Compound	Symmetry	System	Method	Remark	Result	measured
CaWO4	I41/a	Rh substituting for W, 25% Rh	PBEsol	-	calculated widest gap near the Fermi level 1.063 eV; calculated gap between filled and empty levels 0.172 eV	-
MgVO$_3$	Cmcm	vanadium-site nickel, substituted fraction x = 1/6	HSE06	doubtful	calculated widest gap near the Fermi level 1.148 eV	-
In$_3$Ga$_3$PAs$_5$	Pm	-	M06-HF	-	calculated widest gap near the Fermi level 5.350 eV; calculated gap between filled and empty levels 5.350 eV	-
K$_4$H$_2$ClBr	P2/m	neutral fluorine in an interstitial position, supercell of 32 atoms	r²SCAN+D3(BJ)-ATM	-	calculated widest gap near the Fermi level 2.674 eV; calculated gap between filled and empty levels 1.053 eV	-
skippenite (Bi$_2$Se$_2$Te)	R$\bar{3}$m	bismuth-site lutetium, x_Lu = 7.14%	mTASK	-	calculated widest gap near the Fermi level 1.901 eV; calculated gap between filled and empty levels 1.901 eV	undoped Bi2Se2Te (alloy, R-3m): band gap 0.25 eV (ARPES at 10-80 K)
AgAlSTe	I2$_1$2$_1$2$_1$	tellurium-site selenium, substituted fraction x = 1/8	r²SCAN-L	-	calculated widest gap near the Fermi level 1.353 eV; calculated gap between filled and empty levels 1.353 eV	-
Cs2Ag2TiS4	P42/mcm	Zr substituting for Ti, 1 in 4	GW (G0W0 from r²SCAN)	-	calculated widest gap near the Fermi level 3.121 eV; calculated gap between filled and empty levels 3.121 eV	undoped Cs2Ag2TiS4 (P42/mcm): band gap 2.44 eV (optical absorption)
Sr4FeSbO8	Cmmm	-	evGW@r²SCAN	not the ground state	calculated widest gap near the Fermi level 4.599 eV; calculated gap between filled and empty levels 4.599 eV	-
Cu$_2$ZnSiS$_2$Se$_2$	C2	copper-site manganese, substituted fraction x = 1/8	r2SCAN	doubtful: the moment doesn't fit the electron count, so bands are partly filled on this k-mesh	calculated widest gap near the Fermi level 1.096 eV; calculated gap between filled and empty levels 0.000 eV	-
AlSiCN	P3m1	silicon-site bismuth, substituted fraction x = 1/18	r2SCAN	-	calculated widest gap near the Fermi level 2.049 eV; calculated gap between filled and empty levels 0.395 eV	-
Ba$_2$Se$_3$	Cmc2$_1$	barium-site calcium, substituted fraction x = 1/12	HSE06	-	calculated widest gap near the Fermi level 2.310 eV; calculated gap between filled and empty levels 2.310 eV	-
Ga$_4$Al$_2$PAs$_5$	Pm	neutral gallium vacancy defect (site 2 of 4), supercell of 24 atoms	HSE06	doubtful: the moment doesn't fit the electron count, so bands are partly filled on this k-mesh	calculated widest gap near the Fermi level 0.936 eV; calculated gap between filled and empty levels 0.000 eV; net spin moment of the cell 0.750 μB; largest spin moment on one atom 0.111 μB	-
RuLaBa2O6	R-3, no. 148	Cl-on-O substitution (Cl_O), 1 of 18 replaced	HISS	not the ground state; doubtful	calculated widest gap near the Fermi level 1.300 eV	-
Zr$_2$PtS$_6$	P$\bar{3}$m1	platinum-site gallium, substituted fraction x = 1/4	rVV10	doubtful	calculated widest gap near the Fermi level 0.276 eV	-
ordered Ge$_{0.125}$Si$_{0.875}$	I$\bar{4}$2m	silicon-site aluminum (site 2 of 3), substituted fraction x = 1/28	PBEsol	-	calculated widest gap near the Fermi level 0.231 eV; calculated gap between filled and empty levels 0.000 eV	-
Cs2OsO2F4	C2/m	-	AK13	-	calculated widest gap near the Fermi level 1.997 eV; calculated gap between filled and empty levels 1.735 eV	-
chalcopyrite AgAlSe$_2$	I$\bar{4}$2d	aluminum-site cobalt, x_Co = 25%	r²SCANh	doubtful: the moment doesn't fit the electron count, so bands are partly filled on this k-mesh	calculated widest gap near the Fermi level 1.715 eV; calculated gap between filled and empty levels 0.000 eV; net spin moment of the cell 2.5 μB; largest spin moment on one atom 2.424 μB	undoped AgAlSe2 (chalcopyrite, I-42d): band gap 2.55 eV
beta-Sr2SiO4	P21/c	Re substituting for Sr (17-fold site), 1 in 16	HISS	-	calculated widest gap near the Fermi level 3.095 eV; calculated gap between filled and empty levels 3.095 eV; net spin moment of the cell 3 μB; largest spin moment on one atom 1.841 μB	-
LaPO4	P6222	neutral O interstitial, 36-atom cell	r2SCAN	-	calculated widest gap near the Fermi level 4.944 eV; calculated gap between filled and empty levels 4.944 eV	undoped LaPO4 (P21/c): optical gap 8.0 eV (host exciton creation energy near 10 K)
orthorhombic-II HfO$_2$	-	hafnium-site rhenium, substituted fraction x = 1/8	r²SCAN+D3(BJ)-ATM	-	calculated widest gap near the Fermi level 1.426 eV; calculated gap between filled and empty levels 1.426 eV	undoped HfO2 (phase not stated): band gap 5.8 eV (approximate)
chalcopyrite AgInS$_2$	I$\bar{4}$2d	indium-site niobium, substituted fraction x = 1/10	r2SCAN	-	calculated widest gap near the Fermi level 0.762 eV; calculated gap between filled and empty levels 0.000 eV	undoped AgInS2 (chalcopyrite, I-42d): band gap 1.9 eV (direct, at unspecified low temperature, electroreflectance)
CsMnTe$_2$	P$\bar{1}$	manganese-site lead, substituted fraction x = 1/8	HSE06	-	calculated widest gap near the Fermi level 0.750 eV; calculated gap between filled and empty levels 0.000 eV; net spin moment of the cell 3.004 μB; largest spin moment on one atom 4.281 μB	-
KScS$_2$	R$\bar{3}$m	sulfur-site chlorine, substituted fraction x = 1/14	GAM	-	calculated widest gap near the Fermi level 2.206 eV; calculated gap between filled and empty levels 0.000 eV	-
Ca$_2$MoO$_5$	C2	calcium-site sodium, substituted fraction x = 1/8	HISS	-	calculated widest gap near the Fermi level 3.681 eV; calculated gap between filled and empty levels 3.681 eV; net spin moment of the cell 1 μB; largest spin moment on one atom 0.816 μB	-